Task: estimate the rVV10 result for MoSeTe (P-6m2).
Answer: lattice parameter a 3.474 angstrom and length of lattice vector c 13.68 angstrom

Experiment gives LiTi2O4 (Fd-3m) a = 8.405 Å (spinel, powder X-ray diffraction).
Q: What does PBEsol give for spinel LiTi<sub>2</sub>O<sub>4</sub>?
A: The lattice parameter a is 8.358 angstrom, the D<sub>calc</sub> is 3.792 g/cc, the average nearest-neighbor distance is 1.988 angstrom and the mean bond length at the Li site for 4-fold coordination is 1.986 angstrom.

Q: What does r²SCAN+D3(BJ) give for mercury replacing gallium (site 2 of 8) in ordered GaSe<sub>0.75</sub>S<sub>0.25</sub> (P3m1) (12.5% Hg)?
A: The lattice parameter a is 3.710 angstrom, the length of lattice vector c is 31.95 angstrom, the doped-site bond distance d<sub>avg</sub>, averaged over the 4 nearest neighbours is 2.668 angstrom and the relative change in volume per atom is 0.303 %.

Task: estimate the PBE result for iron replacing aluminum (site 7 of 7) in Al<sub>13</sub>Os<sub>4</sub> (P-1) (1 in 26).
Answer: lattice parameter a 4.277 angstrom, b 7.741 angstrom, length of lattice vector c 9.075 angstrom, doped-site bond distance d<sub>avg</sub>, averaged over the 12 nearest neighbours 2.701 angstrom and relative change in volume per atom -0.460 %

Task: estimate the r²SCAN result for Li<sub>4</sub>Na<sub>2</sub>HgPb (P4/mmm).
Answer: lattice parameter a 4.980 angstrom and length of lattice vector c 6.666 angstrom

Task: estimate the LDA result for antimony replacing tin in Ag<sub>6</sub>InSn (P4/mmm) (under +3% of biaxial strain in the (001) plane, 1 in 4).
Answer: lattice parameter a 5.960 angstrom, length of lattice vector c 3.957 angstrom, doped-site bond distance d<sub>avg</sub>, averaged over the 12 nearest neighbours 2.946 angstrom and relative change in volume per atom 0.182 %

Q: What does PBEsol give for TiTaNbC<sub>3</sub> (P3m1)?
A: The lattice parameter a is 3.115 angstrom and the length of lattice vector c is 7.604 angstrom.

Task: estimate the PBEsol result for aluminum replacing magnesium in Mg<sub>4</sub>TeO<sub>7</sub> (F-43m) (1 in 8).
Answer: lattice parameter a 8.613 angstrom, doped-site bond distance d<sub>avg</sub>, averaged over the 4 nearest neighbours 1.781 angstrom and relative change in volume per atom 0.452 %

Q: What does PBE give for PtNiTe<sub>2</sub> (P-3m1)?
A: The lattice parameter a is 4.173 angstrom and the length of lattice vector c is 5.421 angstrom.

Q: What does PBEsol give for nickel replacing aluminum (site 2 of 6) in TaNbMo<sub>2</sub>Al<sub>12</sub> (Pmmm) (8.33% Ni)?
A: The lattice parameter a is 3.775 angstrom, the b is 7.541 angstrom, the length of lattice vector c is 8.396 angstrom, the doped-site bond distance d<sub>avg</sub>, averaged over the 12 nearest neighbours is 2.730 angstrom and the relative change in volume per atom is -1.960 %.

Q: What does r²SCAN give for CuAgBr2 (P-4m2)?
A: The lattice parameter a is 4.093 angstrom and the length of lattice vector c is 6.245 angstrom.

As measured, CdP2 (Pna21) has a = 9.9, b = 5.408, c = 5.171 Å (diffraction, on the paper's own axes).
Q: What does r²SCAN give for α-CdP<sub>2</sub>?
A: The lattice parameter a is 9.936 angstrom, the b is 5.429 angstrom and the length of lattice vector c is 5.193 angstrom.

Q: What does r²SCAN give for InAl2N3 (P3m1)?
A: The lattice parameter a is 3.241 angstrom and the length of lattice vector c is 15.90 angstrom.

Q: What does PBEsol give for gallium replacing aluminum in B2 NiAl (1 in 16)?
A: The lattice parameter a is 2.863 angstrom, the doped-site bond distance d<sub>avg</sub>, averaged over the 8 nearest neighbours is 2.481 angstrom and the relative change in volume per atom is 0.072 %.

Task: estimate the PBE result for NbMoRu6 (P4/mmm) (under +2% of biaxial strain in the (001) plane).
Answer: lattice parameter a 3.944 angstrom and length of lattice vector c 7.576 angstrom

When LiCd (Fd-3m) is measured, a = 6.701 Å (NaTl type (B32)).
Q: What does LDA give for LiCd (Fd-3m)?
A: The lattice parameter a is 6.474 angstrom, the D<sub>calc</sub> is 5.842 g/cc, the average nearest-neighbor distance is 2.803 angstrom and the smallest interatomic separation is 2.803 angstrom.